CoPt (space group P-3m1) | PET-OMat-S (machine-learned potential) | elastic constant C44: 47.44 GPa | Voigt-Reuss-Hill Poisson ratio ν_VRH: 0.338 | aggregate compressional wave velocity V_P: 4.507 km s⁻¹ | polycrystalline transverse sound velocity: 2.230 km s⁻¹ | elastic Debye temperature θ_D: 312.2 K
K2NiCl5 (space group I4mm), on the lattice of Rb2NiCl5 | PBEsol | elastic constant C44: 3.64 GPa | highest spin moment of any atom: 0.650 Bohr magnetons | Voigt-Reuss-Hill Poisson ratio ν_VRH: 0.283 | aggregate compressional wave velocity V_P: 2.585 km s⁻¹ | polycrystalline transverse sound velocity: 1.421 km s⁻¹ | elastic Debye temperature θ_D: 154.6 K
AgCu2VSe4 (space group P-42m) | MACE-MPA-0 (machine-learned potential) | elastic constant C44: 8.06 GPa | Voigt-Reuss-Hill Poisson ratio ν_VRH: 0.282 | aggregate compressional wave velocity V_P: 2.880 km s⁻¹ | polycrystalline transverse sound velocity: 1.588 km s⁻¹ | elastic Debye temperature θ_D: 179.9 K
Na2Cd2PSb (space group R3m) | PET-OMat-S (machine-learned potential) | elastic constant C44: 20.01 GPa | Voigt-Reuss-Hill Poisson ratio ν_VRH: 0.300 | aggregate compressional wave velocity V_P: 3.564 km s⁻¹ | polycrystalline transverse sound velocity: 1.906 km s⁻¹ | elastic Debye temperature θ_D: 214.9 K
Ga5P2AsSb2 (space group I-4m2) | PET-OMAD-S+D3(BJ) (machine-learned potential) | elastic constant C44: 44.09 GPa | Voigt-Reuss-Hill Poisson ratio ν_VRH: 0.288 | Vickers hardness H_V from an empirical formula: 5.025 GPa | aggregate compressional wave velocity V_P: 4.610 km s⁻¹ | polycrystalline transverse sound velocity: 2.514 km s⁻¹ | elastic Debye temperature θ_D: 293.6 K
BeCd4S5 (space group R3m) | PET-OMat-S (machine-learned potential) | elastic constant C44: 17.02 GPa | Voigt-Reuss-Hill Poisson ratio ν_VRH: 0.386 | aggregate compressional wave velocity V_P: 4.185 km s⁻¹ | polycrystalline transverse sound velocity: 1.803 km s⁻¹ | elastic Debye temperature θ_D: 210.9 K
AsSbSeTe2 (space group R3m) | PET-OMat-S+D3(BJ) (machine-learned potential) | elastic constant C44: 24.03 GPa | Voigt-Reuss-Hill Poisson ratio ν_VRH: 0.291
CaGaSbS (space group R3m) | PET-OMat-S (machine-learned potential) | elastic constant C44: 5.49 GPa | Voigt-Reuss-Hill Poisson ratio ν_VRH: 0.375 | aggregate compressional wave velocity V_P: 3.877 km s⁻¹ | polycrystalline transverse sound velocity: 1.733 km s⁻¹ | elastic Debye temperature θ_D: 184.8 K
CrFe5Pd (space group R3m) | SevenNet-l3i5 (machine-learned potential) | elastic constant C44: 51.25 GPa | Voigt-Reuss-Hill Poisson ratio ν_VRH: 0.386 | aggregate compressional wave velocity V_P: 5.644 km s⁻¹ | polycrystalline transverse sound velocity: 2.431 km s⁻¹ | elastic Debye temperature θ_D: 357.1 K
BaSc4Ga5 (space group P4/mmm) | PET-OMAD-S (machine-learned potential) | elastic constant C44: 54.99 GPa | Voigt-Reuss-Hill Poisson ratio ν_VRH: 0.318
RbNa2Li3P2 (space group R-3m) | PET-OMAD-S (machine-learned potential) | elastic constant C44: 18.57 GPa | Voigt-Reuss-Hill Poisson ratio ν_VRH: 0.258 | aggregate compressional wave velocity V_P: 4.367 km s⁻¹ | polycrystalline transverse sound velocity: 2.495 km s⁻¹ | elastic Debye temperature θ_D: 291.3 K
Na2CdSTe (space group P3m1) | PET-OMat-S (machine-learned potential) | elastic constant C44: 10.81 GPa | Voigt-Reuss-Hill Poisson ratio ν_VRH: 0.297 | aggregate compressional wave velocity V_P: 3.246 km s⁻¹ | polycrystalline transverse sound velocity: 1.744 km s⁻¹ | elastic Debye temperature θ_D: 192.8 K
YbBiO4 (space group I41/amd) | HSE06 (remark: doubtful: the cell is unstable against strain in DFT) | elastic constant C44: 54.05 GPa | Voigt-Reuss-Hill Poisson ratio ν_VRH: 0.394 | aggregate compressional wave velocity V_P: 4.516 km s⁻¹ | polycrystalline transverse sound velocity: 1.891 km s⁻¹ | elastic Debye temperature θ_D: 259.5 K
rock-salt zirconium carbide (space group Fm-3m) | PBEsol | elastic constant C44: 156.2 GPa | Voigt-Reuss-Hill Poisson ratio ν_VRH: 0.208 | aggregate compressional wave velocity V_P: 8.309 km s⁻¹ | polycrystalline transverse sound velocity: 5.044 km s⁻¹ | elastic Debye temperature θ_D: 710.9 K; vs measured: C44 = 160 GPa (roughly, at room temperature, from phonon dispersion curves), Poisson's ratio = 0.196 (cubic, 293 K, polycrystal average from single-crystal data), longitudinal speed of sound = 8.24 km/s (298 K), Debye temperature = 617 K (NaCl type, 298 K, diffraction, X-ray Debye-Waller factors)
MgNbCu2 (space group Fm-3m) | r2SCAN (remark: doubtful) | elastic constant C44: 86.83 GPa
Ti3MoRh2 (space group P-3m1) | MACE-MPA-0 (machine-learned potential) | elastic constant C44: 80.49 GPa | Voigt-Reuss-Hill Poisson ratio ν_VRH: 0.349 | aggregate compressional wave velocity V_P: 6.114 km s⁻¹ | polycrystalline transverse sound velocity: 2.943 km s⁻¹ | elastic Debye temperature θ_D: 398.7 K